Task: estimate the DFT-LDA result for L10 PtZn (under an applied pressure of 7.5 GPa).
Answer: volume 13.1 Å³/atom
When PtZn (P4/mmm) at ambient pressure is measured, the volume is 14.40 Å³/atom (diffraction).

Task: estimate the DFT (PBEsol) result for GaB₃P₄ [P4̄3m].
Answer: bulk modulus 139 GPa

Q: What does DFT (r2SCAN) give for Lu [P63/mmc]?
A: The resistivity from phonons at 300 K (in the basal plane) is 73.46 μΩ cm, the resistivity from phonons at 300 K (along c) is 32.01 μΩ cm, the electron-phonon coupling constant λ is 0.658 and the electrons' mean free path at 300 K is 2.285 nm.
In experiments on it, the resistivity is 76.6 μΩ cm (in the basal plane, 295 K, handbook value), the resistivity is 34.7 μΩ cm (single crystal, along c, 298 K) and the electron–phonon coupling constant is 0.31.

Task: estimate the optB88-vdW result for LuZnSn [F4̄3m].
Answer: volume 23.2 Å³/atom

Task: estimate the DFT-LDA result for chalcopyrite CuTlSe₂.
Answer: volume 24.2 Å³/atom
Measurements on it find a volume of 24.81 Å³/atom (diffraction).

Task: estimate the DFT (r2SCAN) result for L1₁-ordered PtCu (under an applied pressure of 15 GPa) (remark: doubtful).
Answer: density of states within about 0.2 eV of the Fermi level 0.367 states/eV per atom

Q: What does DFT (PBE) give for GaAlP₂ [P4̄m2] (remark: doubtful)?
A: The electron effective mass is 0.35 m_e.

Task: estimate the DFT (PBEsol) result for α-magnesium.
Answer: volume 22.5 Å³/atom
In experiments on Mg (P63/mmc), the volume is 23.79 Å³/atom (diffraction).

Task: estimate the DFT (PBEsol) result for half-Heusler TaCoSn.
Answer: bulk modulus 182 GPa

Task: estimate the DFT (PBE) result for Rb4Cl3F [Pm-3m].
Answer: volume 34.9 Å³/atom

Q: What does LDA (VWN) give for B2 NiAl [Pm-3m]?
A: The density of states within about 0.4 eV of the Fermi level is 0.419 states/eV per atom.

Q: What does PET-MAD-S 1.6 (machine-learned potential) give for Li2CN2 [I4/mmm] (-3% biaxial strain in the (001) plane)?
A: The volume is 11.2 Å³/atom.
Experiment gives unstrained Li2CN2 (I4/mmm) a volume of 11.78 Å³/atom (diffraction).

Task: estimate the revTPSS result for TiHfCN [P3m1].
Answer: volume 10.9 Å³/atom

Task: estimate the EAM (force field) result for D022 tantalum trialuminide (-3.6% biaxial strain parallel to (110), zero out-of-plane strain) (remark: without LO-TO splitting).
Answer: highest zone-center phonon 331 cm-1

Q: What does DFT (PBE) give for titanium difluoride [Fm3̄m]?
A: The largest spin moment on one atom is 1.510 μB.

Task: estimate the DFT (PBEsol) result for NbGa3 [I4/mmm] (+0.75% biaxial strain in the (001) plane).
Answer: theoretical band gap 0.00 eV